Within r2SCAN, Au2ZnSnTe4 [I-42m, no. 121] is found to have a theoretical bandgap energy of 0.00 eV.
Within HSE06@PBE, W3MoS7Se [P3m1] is found to have a theoretical bandgap energy of 1.15 eV.
TiZr2TaSi4 [Pmm2, no. 25] (uniaxially strained by +1.6% along [010]) was studied in PBE, where its theoretical bandgap energy equals 0.00 eV.
Zr2HfO6 [P-3m1] (at 10 GPa) was studied in HSE06, where its theoretical bandgap energy equals 5.15 eV.
Within HSE06, LiFeHf2O6 [Pmm2, no. 25] (P = 8 GPa) is found to have a theoretical bandgap energy of 1.58 eV.
Measurements on HfO2 (monoclinic, P21/c) find a band gap of 5.7 eV. Within HSE06, t-HfO2 is found to have a theoretical bandgap energy of 6.23 eV.
BaSrHf2O6 [P4/mmm, no. 123] was studied in r2SCAN, where its theoretical bandgap energy equals 4.27 eV.
MgCdTe2 [I-42d] (+2% uniaxial strain along [001]) was studied in PBE0, where its theoretical bandgap energy equals 2.99 eV.
Within PBE, RhNi2Fe3 [P3m1, no. 156] is found to have a theoretical bandgap energy of 0.00 eV.
Measurements on AgSbSe2 (Fm-3m) find a band gap of 0.58 eV (298 K). AgSbSe2 [P3m1, no. 156] was studied in PBEsol, where its theoretical bandgap energy equals 0.46 eV.
NbTaO4 [I-4m2, no. 119] was studied in PBE, where its theoretical bandgap energy equals 0.00 eV.
When InAs0.50Sb0.50 (alloy, zinc blende, F-43m) is measured, the band gap is 0.11 eV (film, 5 K, magneto-infrared transmission). In2AsSb [Pmm2, no. 25] was studied in LDA, where its theoretical bandgap energy equals 0.00 eV.
A two-dimensional crystal of ZnSc2S4 was studied in PW91, where its theoretical bandgap energy equals 0.00 eV.
Within optB88-vdW, CuPdNiGa [F-43m] (at 10 GPa) is found to have a theoretical bandgap energy of 0.00 eV.
Within PBEsol, Hf2Zr3C5 [R-3m] (-1.5% uniaxial strain along [1-100], other dimensions held) is found to have a theoretical bandgap energy of 0.00 eV.
Within PBE+D3(BJ), Ba2SrSnH8 [P4mm, no. 99] is found to have a theoretical bandgap energy of 0.00 eV.
When SrO (Fm-3m) is measured, the band gap is 5.77 eV. Within optB88-vdW, SrO [P4/nmm] is found to have a theoretical bandgap energy of 3.25 eV.
Within r2SCANh, ZnCdTe2 [P-4m2, no. 115] is found to have a theoretical bandgap energy of 1.75 eV.
Within PBEsol, InAlPAs [Pmn21, no. 31] is found to have a theoretical bandgap energy of 0.87 eV.
Within PBE0@PBE, NaSbBr2Cl2 [Pm, no. 6] (+3% biaxial (100) strain at constant perpendicular cell length) is found to have a theoretical bandgap energy of 3.13 eV.
Within r2SCAN, Cu2ZnGeTe4 [I-4, no. 82] (remark: doubtful: the gap is so narrow that the bands may be crossed or inverted) is found to have a theoretical bandgap energy of 0.04 eV.
In experiments on LiI (P63mc), the optical gap is 6.12 eV (film, exciton spectrum). wurtzite LiI was studied in HSE06, where its theoretical bandgap energy equals 5.15 eV.
Within rVV10, a sheet of GeSb2S2Te2 is found to have a theoretical bandgap energy of 0.78 eV.
Within HSE06, a two-dimensional crystal of Y2OSe2 (using the Bi2OSe2 cell parameters) is found to have a theoretical bandgap energy of 1.21 eV.